DFT results

TiIr4Pt (#216); DFT-PBEsol (remark: without LO-TO splitting); highest Γ-point phonon frequency: 309 1/cm
CdHe2HfF6 (#225); DFT-HSE06; calculated bandgap: 8.52 eV
titanium(I) fluoride (TiF) (#166), at 6 GPa; HSE06+D3(BJ); atomic volume: 11.7 Å^3/atom
ZnCu2GeTeSe3 (Cm); PET-OMat-S+D3(BJ) (machine-learned potential); atomic volume: 22.8 Å^3/atom
RbAlPH (#186), -1.5% biaxial strain in the (0001) plane; SCAN; atomic volume: 21.1 Å^3/atom
BaMgH2O2At2 (#8); DFT-HSE06; E_form: -1.79 eV per atom
AgCuZnSiTeSe3 (#1); r2SCAN+D4; formation energy referenced to the I-4 phases of AgCuZnSiSe4 and AgCuZnSiTe4: 11.35 meV/atom
β1-Cu3Al (#225), +2% uniaxial strain along [001]; DFT (LDA) (remark: doubtful: the k-mesh, or the interpolation on it, may be too coarse); energy difference ΔE with respect to the unstrained lattice: 0.859 meV/atom; uniaxial normal stress (compression negative): 0.465 GPa
InGa3N4 (R3m); DFT-r2SCAN (remark: doubtful); ε_∞ (isotropic average): 6.297; n_∞ (orientational average): 2.509
ordered Ba0.75Sr0.25CaSb (#38); DFT-PBEsol; atomic volume: 35.4 Å^3/atom
fcc Ca (Fm-3m), -1.5% uniaxial strain along [111]; WC; ab-plane ρ × λ: 12.32 10⁻¹⁶ Ω m²; ρλ along the c-axis: 13.02 10⁻¹⁶ Ω m²
VCr3B2 (#42), +1.6% uniaxial strain along [001], other dimensions held; DFT (LDA); DOS within ~0.2 eV of E_F: 0.826 states/eV per atom; energy difference ΔE with respect to the unstrained lattice: 4.084 meV/atom; uniaxial normal stress (compression negative): 8.758 GPa
Ba2GaNbO6 (#225); DFT-PBEsol; E_form: -2.82 eV per atom
MgC2 (C2/m); DFT-HSE06; average distance from the Mg site to its 9 nearest neighbors: 2.476 Å
ZnSbAs2 (#8), on the lattice of SnSbAs2; DFT-HSE06; calculated bandgap: 0.00 eV
SnCd2Te3 (#31); DFT-PBEsol; electron band mass: 0.37 mₑ
GeHfO3 (R3m); PET-MAD-S 1.6+D3(BJ) (machine-learned potential); wavenumber of the lowest-lying optical phonon at the Brillouin zone centre (negative if imaginary): 169.6 1/cm; average κ_L at 300 K: 7.979 W/m-K; κ_ph(300 K) perpendicular to the c axis: 9.133 W/m-K; κ_L,c(300 K): 5.671 W/m-K; κ_l,avg (300 K, no isotope scattering): 8.053 W/m-K
CaRh3Sn2 (#183); DFT (LDA) (remark: doubtful: it includes the strain energy of another functional's geometry); E_form: -0.57 eV per atom
Rb2Zn2AsSb (P-6m2); DFT-PBEsol; elastic stiffness constant C44: 12.77 GPa; polycrystalline Poisson's ratio ν (Hill average): 0.240; longitudinal wave velocity of the polycrystalline aggregate: 3.490 km s⁻¹; polycrystalline shear wave velocity: 2.042 km s⁻¹; Debye temperature (elastic): 215.8 K
In4TeN3 (#221); DFT-r2SCAN; theoretical density: 7.380 g/cc; average nearest-neighbor distance ⟨d_NN⟩: 2.606 Å; a-axis lattice constant: 5.211 Å; average distance from Te to its 6 nearest neighbors: 2.606 Å; average distance from N to its 6 nearest neighbors: 2.606 Å
niggliite (PtSn), +0.75% biaxial strain in the (0001) plane; DFT-HSE06; calculated bandgap: 0.00 eV; vs experimental value: unstrained PtSn (B8_1, P63/mmc): band gap = 0 eV (a metal, no gap)
ordered CdS0.8Se0.2 (#8), +4.5% uniaxial strain along [010]; DFT-HSE06; d_max from S to its first coordination shell: 2.579 Å; ⟨ε_⊥⟩: -1.627 %
Ir2CuZn (#99), +1.5% uniaxial strain along [100], other dimensions held; MACE-MPA-0 (machine-learned potential) (remark: without LO-TO splitting); highest Γ-point phonon frequency: 189 1/cm
Ag2PbGeCl6 (R3); HISS; Debye temperature (elastic): 106.2 K
BaYBS4 (#12); DFT-r2SCAN; atomic volume: 23.3 Å^3/atom
Ti2PbO2 (#139); DFT-r2SCAN; net spin moment: 0.28 Bohr magnetons per atom
ordered In0.5GaAl0.5NAs (#6), on the lattice of InGa2AlN2P2; PET-MAD-S 1.6 (machine-learned potential); wavenumber of the lowest-lying optical phonon at the Brillouin zone centre (negative if imaginary): 62.01 1/cm
ordered In0.2Al0.8As0.4Sb0.6 (#8), +1% uniaxial strain along [010]; DFT-PBEsol (remark: without LO-TO splitting); highest Γ-point phonon frequency: 338 1/cm
FrPtF6 (#166), -1% biaxial strain in the (0001) plane; DFT-r2SCAN (remark: doubtful: two programs disagree under PBEsol); a-axis lattice constant: 5.711 Å; lattice parameter c: 16.02 Å
CaSn2S3 (#164); DFT (LDA) (remark: doubtful: the gap is so narrow that the bands may be inverted); electron band mass: 0.17 mₑ
magnesium metagermanate ilmenite, +1% uniaxial strain along [0001], other dimensions held; ωB97X; calculated bandgap: 11.02 eV; vs experimental value: unstrained MgGeO3 (Pbca): optical gap = 5.68 eV (polycrystal, 295 K, diffuse reflectance)
WNb2AlC2 (#156); DFT-r2SCAN; atomic volume: 13.1 Å^3/atom